Calculated properties

| Compound | Space group | Case | lab value | Theory | Result |
|---|---|---|---|---|---|
| CaSn2O3 | Pnma | two-dimensional crystal, 2 layers | - | HISS | theoretical direct gap Eg,dir 2.744 eV |
| YInSe3 (010) | P2_1/m | 8.3 Å film | - | BEEF-vdW | theoretical direct gap Eg,dir 1.667 eV |
| MgLuAlO4 | R3m | - | - | HISS | theoretical direct gap Eg,dir 6.676 eV; harmonic mean of the directional hole effective masses 1.805 m_0 |
| TaVMo2O11 | R3m | - | - | HSE06+D3 | theoretical direct gap Eg,dir 2.590 eV |
| ordered CdS0.2Te0.8 (11-20) | R3m | 9.0 Å film | - | HSEsol | theoretical direct gap Eg,dir 2.105 eV |
| SnHgSe2 | R3m | - | - | HSE06 hybrid DFT | theoretical direct gap Eg,dir 0.699 eV |
| WSi3C4 (010) | Cm | 6.2 Å film | - | HSE06 hybrid DFT | theoretical direct gap Eg,dir 0.276 eV |
| MgAuBiTe3 (110) | P2_1/m | 7.8 Å film | - | HSE12s | theoretical direct gap Eg,dir 1.599 eV |
| SbSeCl | P3m1 | two-dimensional crystal, 1 layer | - | HSE06+D3(BJ) | theoretical direct gap Eg,dir 2.353 eV |
| KNa2P (100) | Pmmn | 9.8 Å film | - | GW (G0W0@r2SCAN) | theoretical direct gap Eg,dir 1.335 eV |
| Ca4O3F2 (001) | C2/m | 14.3 Å film | - | HSE03 | theoretical direct gap Eg,dir 4.934 eV |
| Ge | P42/mnm | (110) surface, 9.2 Å film, hydrogen-capped | - | DFT-LDA | theoretical direct gap Eg,dir 1.522 eV |
| Rb2TeAt6 | I4/m | - | - | GGA-PBEsol | theoretical direct gap Eg,dir 1.190 eV |
| InGaZnO4 | R3m | (11-20) surface, 8.3 Å film | bulk InGaZnO4 (R-3m): band gap = 3.27 eV (powder, optical gap) | HSE06+D3(BJ) | theoretical direct gap Eg,dir 3.140 eV |
| Ba2V2O7 (barium pyrovanadate) | C2/m | - | Ba2V2O7 (P-1): band gap = 3.09 eV (powder, UV-visible absorption edge) | vdW-DF3-opt2 | theoretical direct gap Eg,dir 3.591 eV |
| ordered Cs0.75Na0.25Te (010) | Immm | 12.9 Å film | - | GGA-PBEsol | theoretical direct gap Eg,dir 0.298 eV |